Simulation summary

| compound | symmetry | case | method | remark | result | observed |
|---|---|---|---|---|---|---|
| PbAl2HfO6 | P4/mmm | - | r2SCAN | - | ΔH_f -2.79 eV per atom | - |
| gallium(II) telluride | - | sheet | PBEsol | - | hole conductivity effective mass (directional harmonic mean) 0.321 m₀ | - |
| Ti2CN | R-3m | - | PET-MAD-S 1.6 (machine-learned potential) | - | cell volume per atom 9.9 Å^3/atom | - |
| In2NCl | P3m1 | - | rVV10 | - | ΔH_f -0.19 eV per atom | - |
| SnSe | - | sheet, -2% biaxial strain in its plane | SevenNet-0 (machine-learned potential) | doubtful | energy difference ΔE with respect to the unstrained lattice 6.285 meV per atom; mean normal membrane stress (tension positive) -1.217 N/m | - |
| Mg2ZnO3 | P-3m1 | -3.6% [0001] uniaxial strain, lateral dimensions fixed | RPBE+D4 | - | lowest zone-center optical phonon frequency (negative if imaginary) 153.9 cm^-1; mean high-frequency relative permittivity 3.692; n_∞ (orientational average) 1.921; birefringence Δn (n_e − n_o) -0.036 | - |
| Y2GaN3 | P-3m1 | at 10 GPa | HSE06@PBE | - | calculated electronic band gap 1.94 eV | - |
| NbReP | Pnma | on the lattice of NbMnP | PBE | - | density of states N(E) averaged over approximately E_F ± 0.4 eV 0.721 states/eV per atom | - |
| CsCl-type AlRu | - | - | LDA | without LO-TO splitting | highest-frequency Γ mode without LO–TO splitting 321 cm^-1 | - |
| Sn4Ge3Si5 | Cm | under an applied pressure of 4 GPa | PBE | doubtful: the gap is so narrow that the bands may be crossed or inverted | calculated E_g^dir 0.161 eV | - |
| Ca5Cr2Sb6 | Pbam | - | PBE | - | maximum local spin moment 3.160 μ_B | - |
| MoP | I41md | - | RPBE | - | density of states N(E) averaged over approximately E_F ± 0.2 eV 0.594 states/eV per atom; average electron speed at the Fermi level 3.974 10⁵ m/s | - |
| zinc-blende ScN | F-43m | - | PBEsol | doubtful | average electron effective mass 0.81 m₀ | - |
| ordered Hg0.5Zn0.5Se0.25Te0.75 | R3m | - | r2SCAN | doubtful: it includes the strain energy of another functional's geometry | ΔH_f -0.37 eV per atom | - |
| cubic zirconium monocarbide | - | - | r2SCAN+rVV10 | - | cell volume per atom 13.0 Å^3/atom | volume 12.98 Å³/atom (298 K, diffraction) |
| BiSb3Se3Te3 | - | sheet, in-plane ε_xx = ε_yy = -1.2% | PBEsol | doubtful | electron affinity (EA) 4.19 eV | - |